Calculated properties

Calculations on orthorhombic Cd<sub>3</sub>TeSe<sub>2</sub> in Fdd2, no. 43 with r²SCAN+rVV10 yield a binding energy of a hydrogen-like donor of 12.0 meV, an orbital radius of a hydrogen-like donor of 58.2 Å and a static permittivity that screens a point charge of 10.3.

Calculations on tetragonal BaLa<sub>2</sub>MnO<sub>5</sub> in P4/mbm, no. 127 with r2SCAN yield a net magnetic moment of 0.56 μB/atom.

With r2SCAN, we obtain for cubic IrGe<sub>32</sub>Si<sub>31</sub> in P-43m, no. 215 a net magnetic moment of 0.00 μB/atom.

Calculations on triclinic Cu<sub>5</sub>Cr<sub>2</sub>O<sub>10</sub> in P-1, no. 2 with r²SCAN+U yield a bulk modulus of 68 GPa.

With r2SCAN, we obtain for orthorhombic BaMgTe<sub>2</sub> in Pnma, no. 62 a shear modulus of 17 GPa and a Young's modulus of 42 GPa.

With HSE06, we obtain for cubic ZrO2 in Fm-3m a calculated least direct gap of 5.38 eV and a calculated band gap with spin-orbit coupling of 4.98 eV. As measured, it has a band gap of 5.8 eV (cubic fluorite, indirect). As measured, ZrO2 (monoclinic, P21/c) has a smallest direct gap of 5.3 eV (electron energy loss spectroscopy).

With r2SCAN, we obtain for tetragonal FeRh<sub>2</sub>Cd in P4/mmm, no. 123 a shear modulus of 78 GPa and a Young's modulus of 205 GPa.

Calculations on an orthorhombic La<sub>3</sub>Pd<sub>3</sub>Zn<sub>8</sub>(001) slab in Immm, no. 71 with r2SCAN yield an adsorption energy of whole H2S in r2SCAN of -0.65 eV.

Calculations on ZrNi2 in Fd-3m with r2SCAN yield a shear modulus of 82 GPa and a Young's modulus of 214 GPa.

With r2SCAN, we obtain for an interstitial neon atom in triclinic Ni<sub>13</sub>Pt<sub>2</sub> in P-1, no. 2 (remark: with the framework broken) a binding energy of one added Ne atom of -2.75 eV.

With r2SCAN, we obtain for trigonal CuGa<sub>15</sub>Si<sub>16</sub>O<sub>48</sub> in P31m, no. 157 a volume of 11.4 Å³/atom.

With r2SCAN, we obtain for the (10-12) surface of PtTi3N2 in P63/mmc a work function of 3.44 eV.

With r2SCAN, we obtain for the (30-31) face of thulium iron silicide (TmFe3Si2) in P6/mmm, #191 a surface energy of 2.09 J/m2.

With r2SCAN, we obtain for hexagonal Nb<sub>4</sub>Al<sub>3</sub>C<sub>6</sub> in P6<sub>3</sub>/mmc, no. 194 a bulk modulus of 243 GPa.

Calculations on a cubic ordered Mg<sub>0.75</sub>Zn<sub>0.25</sub>Te(100) slab in P-43m, no. 215 with r2SCAN (remark: on (100), next to Mg and Te) yield a barrier to splitting gaseous H2 in r2SCAN of 1.37 eV, an energy of H2's fragments side by side in r2SCAN of 1.25 eV and a transition-state energy for splitting H2 in r2SCAN of 1.37 eV.

With r2SCAN, we obtain for HfZrB4 in Pmmm a density of 8.59 g/cm³, an energy above competing phases of 0 meV/atom, a cohesive energy of 7.20 eV/atom and a states at Fermi level of 0.09 per eV per atom.